First-principles data

Se<sub>4</sub>Ta (110) surface in P4/mcc, t<sub>film</sub> = 12.5 Å; DFT (PBEsol); work function Φ: 4.0 eV
Zr4FeAg, (110) film, about 9 Å thick; vdW-DF-cx; work function Φ: 2.7 eV
Ba<sub>3</sub>Sr (100) surface in C2/m, t<sub>film</sub> = 9.2 Å; DFT (r2SCAN); work function Φ: 2.3 eV
InSn<sub>2</sub>, thin (001)-oriented layer, approx. thickness 7 Å, Pb instead of the outermost Sn; hybrid DFT (HSE06); work function Φ: 3.6 eV
C in P6/mmm, sheet, 4 layers; rMGGAC (remark: doubtful); work function Φ: 4.3 eV; vs experimental value: C (graphene monolayer, P63/mmc): work function = 4.4 eV (monolayer, UPS)
Nb<sub>8</sub>Ta<sub>3</sub> (001) surface in C2/m, t<sub>film</sub> = 6.2 Å; hybrid DFT (HSE06); work function Φ: 3.7 eV
Ti3NiS6 in R-3, (11-20) surface, 11.5 Å film; DFT (PBEsol); work function Φ: 5.5 eV
AgBa (010) surface in Pnma, t<sub>film</sub> = 4.9 Å; DFT (r2SCAN); work function Φ: 2.4 eV